DFT results

| Crystal | Space group | Functional | Atomic volume [Å^3/atom] | observed |
|---|---|---|---|---|
| Cs4Zn5W6O25 | R3 | r²SCAN | 20.4 | - |
| Cs2PdSi5S12 | I4/mcm | r²SCAN | 32.4 | - |
| BaCuInS3 | Cm | r2SCAN+rVV10 | 24.2 | - |
| CdInAlSnN4 | I-4 | r²SCAN | 14.0 | - |
| Zr5CN4 | R-3m | DFT-LDA | 11.8 | - |
| wurtzite InSb | P63mc | r2SCAN+rVV10 | 34.8 | InSb (F-43m): volume 34.12 Å³/atom (diffraction) |
| HfMnSi | Pnma | r²SCAN | 15.6 | - |
| NiCuSi | P63/mmc | r²SCAN | 11.2 | - |
| SrCuScS3 | Cmcm | HSE | 20.1 | - |
| Lu12Zr10O34(BO4)(PO4) | Cm | r²SCAN | 15.0 | - |
| Sc3InO6 | Ibca | r²SCAN | 12.2 | - |
| MgAl26As26Te | F-43m | r2SCANh | 23.1 | - |